First-principles data

formula & symmetry & system & theory & remark & result & lab value \\
\hline
HfZrTi2N4 & R3m & +3% biaxial strain in the (0001) plane & WC & - & calculated band gap 0.00 eV & - \\
ZrPtS4 & No. 10 & -3% biaxial strain parallel to (100) & PBE+rVV10L & doubtful & mean electron effective mass 0.64 electron masses & - \\
Cd2HgSSe2 & No. 119 & - & revPBE+D3(BJ) & - & bulk modulus 54 GPa & - \\
beryllium & No. 194 & - & GGA-PBEsol & - & lattice constant a 2.257 Å; lattice constant c 3.562 Å; density 1.905 g/cm³; mean distance to the nearest neighbour 2.207 Å; shortest distance from Be to its first shell of neighbours 2.207 Å; longest distance from Be to its first shell of neighbours 2.257 Å & a = 2.28 Å (hcp), density 1850 kg/m³ (at STP) \\
Pb5Si2C3 & No. 8 & - & LAK & - & calculated band gap 0.00 eV & - \\
fcc copper & - & - & SCAN & - & volume 11.3 Å³ per atom & volume 11.81 Å³/atom (diffraction) \\
CoNi3Si8 & No. 166 & +0.5% biaxial strain parallel to (0001) & GGA-PBE & - & strain normal to the (0001) plane -0.326 % & - \\
Cs2ZnSnI6 & No. 83 & - & GGA-PBEsol & - & volume 40.7 Å³ per atom & - \\
WTiSSe3 & P3m1 & - & GFN1-xTB (tight binding) & - & density of states within about 0.2 eV of the Fermi level 0.263 states/eV per atom; shear modulus (Hill average) 16.50 GPa; Young's modulus (Hill average) 44.83 GPa; elastic constant C11 132.4 GPa; elastic constant C12 34.67 GPa; elastic constant C13 20.04 GPa & - \\
cubic perovskite SrNbO3 & Pm-3m & - & GGA-PBE & doubtful: the k-mesh, or the interpolation on it, may be too coarse & density of states at the Fermi level 0.255 states/eV per atom & - \\
AsGa3N4 & P3m1 & - & r²SCAN & - & density 5.645 g/cm³; mean distance to the nearest neighbour 1.951 Å; lattice constant a 3.201 Å; lattice constant c 11.27 Å; mean distance from the As site to its 4 nearest neighbours 2.223 Å & - \\
CuZr & Cm & +1.2% biaxial strain in the (100) plane & GGA-PBEsol & - & calculated band gap 0.00 eV & - \\